Computed values

Crystal	Space group	System	Method	Remark	Result	lab value
Tl2InBiBr6	R3, rhombohedral	Tl-site Zn (site 2 of 2), substitution level 1/8	hybrid DFT (HSE06)	-	calculated largest spacing between adjacent energy levels near the Fermi level 1.800 eV; calculated HOMO-LUMO gap 0.000 eV	-
SrAg2SiSSe3	P1	neutral Se vacancy (site 3 of 3), 32-atom cell	hybrid DFT (HSE06)	-	calculated largest spacing between adjacent energy levels near the Fermi level 1.840 eV; calculated HOMO-LUMO gap 1.840 eV	-
rock-salt zinc oxide	-	neutral O vacancy defect, 32-atom host supercell	GW (G₀W₀@r2SCAN)	-	calculated largest spacing between adjacent energy levels near the Fermi level 2.435 eV; calculated HOMO-LUMO gap 2.435 eV	undoped ZnO (P63mc): band gap = 3.3 eV (298 K)
AgTaO3	R-3c	neutral Ta vacancy, 40-atom cell	PBE0	-	calculated largest spacing between adjacent energy levels near the Fermi level 1.847 eV; calculated HOMO-LUMO gap 1.548 eV; total magnetic moment per cell 1 μB; highest spin moment of any atom 0.427 μB	-
strontium orthostannate	Cmce, orthorhombic	-	HISS	-	calculated largest spacing between adjacent energy levels near the Fermi level 5.592 eV; calculated HOMO-LUMO gap 5.592 eV	optical gap = 4.6 eV (roughly, at an unstated temperature, by optical absorption)
MgGaSnN3	Cc	-	DFT-LDA	-	calculated largest spacing between adjacent energy levels near the Fermi level 1.259 eV; calculated HOMO-LUMO gap 1.259 eV	-
LuPdAs	P31m, trigonal	Pd-site Ni, substitution level 1/9	PBE0-1/3+SOC	doubtful	calculated largest spacing between adjacent energy levels near the Fermi level 1.116 eV; calculated HOMO-LUMO gap 1.116 eV	-
ordered Mg0.5Zn0.5S	Pna2_1, orthorhombic	S-site I (site 2 of 2), substitution level 1/16	DFT-LDA	-	calculated largest spacing between adjacent energy levels near the Fermi level 2.646 eV; calculated HOMO-LUMO gap 0.000 eV	-
ScAlTiO5	Cmc2_1, orthorhombic	O-site P (site 1 of 5), substitution level 1/30	hybrid DFT (HSE06)	-	calculated largest spacing between adjacent energy levels near the Fermi level 2.104 eV; calculated HOMO-LUMO gap 2.104 eV; total magnetic moment per cell 1 μB; highest spin moment of any atom 0.559 μB	-
wurtzite cadmium telluride	-	Cd-site Se, substitution level 1/18	hybrid DFT (HSE06)	-	calculated largest spacing between adjacent energy levels near the Fermi level 1.682 eV; calculated HOMO-LUMO gap 1.682 eV	CdTe (P63mc): band gap = 1.47 eV (film, UV-Vis absorption)
ScInAlN3	C2/c, monoclinic	neutral antisite Al on the In sublattice, 36-atom host supercell	r2SCAN+D3(BJ)	-	calculated largest spacing between adjacent energy levels near the Fermi level 2.389 eV; calculated HOMO-LUMO gap 2.389 eV	-
mercury sulfide	P4_2/mnm, tetragonal	neutral S vacancy defect, 32-atom host supercell	GAM	-	calculated largest spacing between adjacent energy levels near the Fermi level 0.758 eV; calculated HOMO-LUMO gap 0.758 eV	undoped HgS (trigonal): band gap = 2.0 eV (approximate value)